Calculated properties

At the r²SCAN level, polar orthorhombic ZrO₂ shows a volume of 11 Å^3/atom. Measurements on ZrO2 (Pca21) find a volume of 11.28 Å³/atom (diffraction).

At the r²SCAN level, Sc₆WO₁₂ [R3̄] shows a volume of 11 Å^3/atom. In experiments on Sc6WO12 (R-3), the volume is 11.64 Å³/atom (diffraction).

At the r²SCAN level, a random alloy of Sc5Ge0.75Ga2.25 [P63/mcm] shows a volume of 21 Å^3/atom.

At the r2SCAN+rVV10 level, a chemically disordered alloy of W₀.₂₅Nb₀.₇₅S₂ [R3m] (remark: The cell didn't keep the structure that is given, since the atoms of one kind of site moved 0.49 Å together, its atoms lie 0.40 Å (rms) from their sites and it was strained by 18%, so its values are those of a distorted form) shows a volume of 19 Å^3/atom.